First-principles data

1. orthorhombic HfSiO4 (space group Cmmm), Hf-site Zr (Zr_Hf), substituted fraction x = 1/4: PBE0@PBE calculated widest gap near the Fermi level 4.376 eV, calculated gap between filled and empty levels 4.376 eV [expt.: undoped HfSiO4 (amorphous): band gap 6.0 eV]
2. Cd3SeTe2 (space group P63mc): HSE06@PBE calculated widest gap near the Fermi level 0.896 eV, calculated gap between filled and empty levels 0.896 eV
3. cubic CaF2, neutral F vacancy (V_F), cell size N_atoms = 24: HSE06@PBE calculated widest gap near the Fermi level 6.780 eV, calculated gap between filled and empty levels 1.308 eV, net spin moment of the cell 1 μB, largest spin moment on one atom 0.028 μB [expt.: undoped CaF2 (Fm-3m): band gap 11.8 eV]
4. trigonal AlInScN3 (space group P3m1), In-site Pb (Pb_In), substituted fraction x = 1/4: PBE (remark: doubtful: the moment doesn't fit the electron count, so bands are partly filled on this k-mesh) calculated widest gap near the Fermi level 0.372 eV, calculated gap between filled and empty levels 0.000 eV
5. rhombohedral GeBiSbSe4 (space group R3m): PBEsol calculated widest gap near the Fermi level 0.280 eV, calculated gap between filled and empty levels 0.280 eV
6. kyanite (Al2SiO5), Al-site Pb (Pb_Al) (site 3 of 4), substituted fraction x = 1/8: PBEsol calculated widest gap near the Fermi level 2.764 eV, calculated gap between filled and empty levels 0.000 eV [expt.: undoped Al2SiO5 (kyanite, P-1): band gap 9.4 eV (300 K, normal-incidence specular reflectance)]
7. monoclinic Ge2SiN4 (space group P2_1/m), Ge-site Bi (Bi_Ge) (site 2 of 2), substituted fraction x = 1/8: PBEsol calculated widest gap near the Fermi level 0.956 eV, calculated gap between filled and empty levels 0.000 eV
8. Si5Ge3 (space group P-43m): RPBE calculated widest gap near the Fermi level 0.591 eV, calculated gap between filled and empty levels 0.591 eV
9. HfSiC2 (space group P3m1), Ga substituting for Si (site 1 of 2), 25% Ga: PBE (remark: doubtful) calculated widest gap near the Fermi level 0.314 eV
10. rhombohedral ordered CaHf0.5Zr0.5S3 (space group R3): PBE0@PBE calculated widest gap near the Fermi level 3.373 eV, calculated gap between filled and empty levels 3.373 eV
11. trigonal ZnCd4MgS6 (space group P3m1), Cd-site Hg (Hg_Cd) (site 3 of 4), substituted fraction x = 1/16: PBEsol calculated widest gap near the Fermi level 1.277 eV, calculated gap between filled and empty levels 1.277 eV
12. tetragonal ordered ZnTe0.5Se0.5 (space group P-4m2), Se-site As (As_Se), substituted fraction x = 1/8: PBE calculated widest gap near the Fermi level 1.004 eV, calculated gap between filled and empty levels 0.000 eV [expt.: undoped ZnTe0.5Se0.5 (alloy, F-43m): band gap 2.12 eV]
13. orthorhombic ordered AlP0.4As0.4Sb0.2 (space group Imm2): HSE06 calculated widest gap near the Fermi level 1.572 eV, calculated gap between filled and empty levels 1.572 eV
14. 3C-AlN, N-site C (C_N), substituted fraction x = 1/27: HSE06+D3(BJ)-ATM calculated widest gap near the Fermi level 3.265 eV, calculated gap between filled and empty levels 0.000 eV, net spin moment of the cell 1 μB, largest spin moment on one atom 0.382 μB [expt.: undoped AlN (zincblende, F-43m): band gap 5.34 eV]
15. Li4GeSiS6 (space group Cm), neutral S vacancy (site 3 of 4), 36-atom cell: MS2 calculated widest gap near the Fermi level 2.332 eV, calculated gap between filled and empty levels 2.332 eV
16. hexagonal WSSe (space group P-6m2), neutral antisite Se on the S sublattice (Se_S), cell size N_atoms = 24: HSE06 (remark: doubtful: the step to a band edge, which was taken from another method's bands, may not hold here) calculated widest gap near the Fermi level 1.488 eV, calculated gap between filled and empty levels 1.488 eV [expt.: WSSe (P3m1): optical gap 1.9 eV (film, 1 layer, 0 K, photoluminescence)]
17. orthorhombic TlCl (space group Cmcm): PBEsol calculated widest gap near the Fermi level 2.132 eV, calculated gap between filled and empty levels 2.132 eV [expt.: TlCl (CsCl structure, Pm-3m): band gap 3.25 eV (4.2 K, indirect, X6+ to R6-)]
18. monoclinic ordered Cs0.5Rb0.5InTe2 (space group C2), Te-site P (P_Te) (site 2 of 2), substituted fraction x = 1/16: PBEsol calculated widest gap near the Fermi level 1.167 eV, calculated gap between filled and empty levels 0.125 eV
19. cubic AlP, P-site Se (Se_P), substituted fraction x = 1/27: LDA calculated widest gap near the Fermi level 1.558 eV, calculated gap between filled and empty levels 0.000 eV [expt.: undoped AlP (F-43m): band gap 2.43 eV]
20. orthorhombic GeCu2O4 (space group Fddd): PBEsol0 (remark: doubtful) calculated widest gap near the Fermi level 3.768 eV
21. MnBi2Se2Te2 (space group P1), I substituting for Se (next to 3 Bi), 1 in 8: optB86b-vdW+U calculated widest gap near the Fermi level 0.673 eV, calculated gap between filled and empty levels 0.000 eV
22. delafossite AlCuO2 (space group R-3m), Cu-site Zn (Zn_Cu), substituted fraction x = 1/7: PBE+U calculated widest gap near the Fermi level 1.247 eV, calculated gap between filled and empty levels 0.000 eV
23. monoclinic Ge2HfN4 (space group Cc): PBEsol calculated widest gap near the Fermi level 1.432 eV, calculated gap between filled and empty levels 1.432 eV
24. Mg2C2O3S3 (space group C2), N substituting for O (3-fold site), 1 in 9: PBEsol calculated widest gap near the Fermi level 2.154 eV, calculated gap between filled and empty levels 0.280 eV